{"compound": "orthorhombic Ta₂Co₃Si", "space_group": "Cmcm", "method": "PBEsol+DMFT at 600 K with a fixed double counting", "minimum of the magnetic-ion character at the VBM and at the CBM (DMFT, 0 if gapless or if the gap is set by a wide band) [%]": 0.00}
{"compound": "tetragonal Ti₃Si", "space_group": "I4̄2m", "method": "r2SCAN meta-GGA", "volume [A^3/atom]": 16.2}
{"compound": "orthorhombic BeVS₃", "space_group": "C222₁", "system": "double counting: following, bands: r2scan, kelvin: 600", "method": "r2SCAN+DMFT at 600 K, paramagnetic", "DMFT long-time local moment along one axis in the paramagnetic state, maximum over sites [Bohr magnetons]": 1.17, "largest DMFT instantaneous on-site magnetic moment (z component) [Bohr magnetons]": 1.88}
{"compound": "tetragonal CuB₂O₄", "space_group": "I4̄", "method": "r2SCAN+U", "ΔEf [eV per atom]": -2.10}
{"compound": "orthorhombic NiSb₃O₆", "space_group": "Pbam", "method": "r2SCAN+U+rVV10", "magnetization M [μ_B/atom]": 0.00}
{"compound": "rhombohedral NaTi(CN₂)₂", "space_group": "R3̄m", "method": "r2SCAN meta-GGA", "remark": "the magnetic order is undecided", "largest atomic magnetic moment [Bohr magnetons]": 0.72, "saturation magnetization [T]": 0.13, "energy of the lowest non-ferromagnetic order relative to the ferromagnetic state [meV per magnetic atom]": 0.0}
{"compound": "trigonal CuF", "space_group": "P3₁21", "method": "r2SCAN meta-GGA", "ΔEf [eV per atom]": -1.06}
{"compound": "rhombohedral ScW₂N₅", "space_group": "R32", "method": "r2SCAN meta-GGA", "magnetization M [μ_B/atom]": 0.00}
{"compound": "trigonal LuAg₃Br₆", "space_group": "P321", "method": "r2SCAN+rVV10", "crystallographic density Dx [g/cm3]": 6.00, "energy relative to competing phases [meV/atom]": 26, "cohesive energy [eV per atom]": 3.36}
{"compound": "monoclinic Na₂TeI₆", "space_group": "P2₁/c", "method": "r2SCAN+rVV10", "magnetization M [μ_B/atom]": 0.00}
{"compound": "Hf3W2Tc4Zn", "space_group": "P4/mmm", "method": "a learned potential, on a structure that the potential relaxed and DFT didn't", "V_MLIP (MLIP-relaxed geometry, not DFT-relaxed) [A^3/atom]": 16.37, "MLFF formation energy E_form of the MLFF-optimised structure without DFT re-optimisation [eV per atom]": -0.291, "ΔE_MLIP vs. competing phases (MLIP-relaxed, not DFT-relaxed) [meV/atom]": 48}
{"compound": "NbV2Ga", "space_group": "P42/mmc", "system": "(201) surface", "method": "r2SCAN meta-GGA", "surface energy per unit area [J/m2]": 2.16}
{"compound": "monoclinic BaY₂Mg₂C₃", "space_group": "P2₁/m", "method": "r2SCAN meta-GGA", "remark": "the magnetic order is undecided", "largest atomic magnetic moment [Bohr magnetons]": 0.03, "saturation magnetization [T]": 0.01, "magnitude of the spin polarization at the Fermi level [%]": 9}
{"compound": "tetragonal ZrNb₂O₆", "space_group": "P4₂/mnm", "method": "HSE06 hybrid DFT", "E (HSE06) [GPa]": 260, "shear modulus (HSE06) [GPa]": 99, "bulk modulus of elasticity [GPa]": 238}
{"compound": "Hf3AlN", "space_group": "Cmcm", "method": "SCAN", "ΔEf [eV per atom]": -1.01}
{"compound": "tetragonal LiTmTa₅", "space_group": "P4/nmm", "method": "r2SCAN meta-GGA", "volume [A^3/atom]": 20.0}
{"compound": "monoclinic Cs₂LiCu₂Fe₂TaSe₈", "space_group": "P2", "method": "r2SCAN meta-GGA", "crystallographic density Dx [g/cm3]": 4.45, "energy relative to competing phases [meV/atom]": 51, "cohesive energy [eV per atom]": 3.87}
{"compound": "monoclinic Fe₂VO₅", "space_group": "Cc", "method": "HSE06 hybrid DFT", "volume [A^3/atom]": 10.2}
{"compound": "Hf2CO4", "space_group": "C2/m", "system": "no spin", "method": "r2SCAN+rVV10", "crystallographic density Dx [g/cm3]": 8.77, "cohesive energy [eV per atom]": 7.75, "electronic DOS g(EF) [per eV per atom]": 0.017}
{"compound": "cubic Sc₆Ni₈Rh₈Si₇", "space_group": "Fm3̄m", "method": "r2SCAN meta-GGA", "shear modulus μ [GPa]": 83, "Young's modulus of elasticity [GPa]": 217}
{"compound": "orthorhombic Ta₂BC (010)", "space_group": "Cmcm", "method": "r2SCAN meta-GGA", "surface energy per unit area [J/m2]": 2.01}
{"compound": "La2PtSe4", "space_group": "P21/c", "method": "r2SCAN+rVV10", "crystallographic density Dx [g/cm3]": 7.44, "cohesive energy [eV per atom]": 5.40}
{"compound": "cubic Fe₂AlS₄", "space_group": "Fd3̄m", "method": "r2SCAN meta-GGA", "remark": "the magnetic order is undecided", "magnetization M [μ_B/atom]": 0.00}
{"compound": "tetragonal Zr₂TaW₃C₃", "space_group": "P4/mmm", "method": "r2SCAN meta-GGA", "bulk elastic modulus [GPa]": 270}
{"compound": "triclinic In₂SiTe₅", "space_group": "P1̄", "system": "NM calculation", "method": "r2SCAN+rVV10", "crystallographic density Dx [g/cm3]": 4.69, "cohesive energy [eV per atom]": 3.08}
{"compound": "tetragonal LaBiOSeS", "space_group": "P4/nmm", "method": "r2SCAN meta-GGA", "magnetization M [μ_B/atom]": 0.00}
{"compound": "monoclinic VO₂", "space_group": "C2/c", "method": "r2SCAN+U", "volume [A^3/atom]": 11.9, "experiment": "VO2 (P21/c): volume = 9.84 Å³/atom (diffraction)"}
{"compound": "monoclinic FeRhO₂(SO₄)", "space_group": "C2", "method": "r2SCAN+U+rVV10", "ΔEf [eV per atom]": -1.29}
{"compound": "Fe3Rh5Si2", "space_group": "R-3m", "method": "r2SCAN meta-GGA", "magnetization M [μ_B/atom]": 0.00}
{"compound": "orthorhombic CrIr₂O₇", "space_group": "C222₁", "method": "r2SCAN+rVV10", "largest atomic magnetic moment [Bohr magnetons]": 2.03, "saturation magnetization [T]": 0.30, "magnitude of the spin polarization at the Fermi level [%]": 57, "energy of the lowest non-ferromagnetic order relative to the ferromagnetic state [meV per magnetic atom]": 7}
{"compound": "Ni4PdPt", "space_group": "Pmm2", "system": "(010) surface", "method": "r2SCAN meta-GGA", "surface energy per unit area [J/m2]": 2.19}
{"compound": "Au7Sn2C", "space_group": "C2/m", "method": "r2SCAN meta-GGA", "magnetization M [μ_B/atom]": 0.00}